DFT results

DFT-r2SCAN predicts that ThTa$_{2}$O$_{7}$ in C2/m, No. 12 has a volume of 12.5 Å³ per atom.
r²SCAN0 gives Ba2O(SeO4) in C2/m a volume of 18.5 Å³ per atom.
r²SCAN+rVV10 gives La4CoIn in C2/m a volume of 29.4 Å³ per atom.
r²SCAN+rVV10 gives CaBi$_{3}$O$_{6}$ in R$\bar{3}$, No. 148 a volume of 15.8 Å³ per atom.
DFT-r2SCAN predicts that FePd$_{7}$ in I4/mmm, No. 139 has a volume of 14.7 Å³ per atom.
r²SCAN+rVV10 gives In$_{3}$Se$_{2}$S$_{2}$ in C2/m, No. 12 a volume of 23.5 Å³ per atom.
DFT-r2SCAN predicts that orthorhombic Ni$_{3}$Sb has a volume of 12.5 Å³ per atom. As measured, it has a volume of 13.02 Å³/atom (diffraction).
r²SCAN+rVV10 predicts that Ca$_{4}$Te$_{3}$S in P$\bar{4}$m2, No. 115 has a volume of 36.4 Å³ per atom.
DFT-r2SCAN predicts that Cu2CdSiTe2Se2 in C2 has a volume of 25.1 Å³ per atom.
r²SCAN+rVV10 predicts that Sc3BO6 in Pnma has a volume of 10.8 Å³ per atom.
DFT-r2SCAN predicts that SmSbS in P4/nmm has a volume of 24.8 Å³ per atom.
r²SCAN+U predicts that Ca$_{2}$MnSbO$_{6}$ in P2$_{1}$/m, No. 11 has a volume of 11.8 Å³ per atom.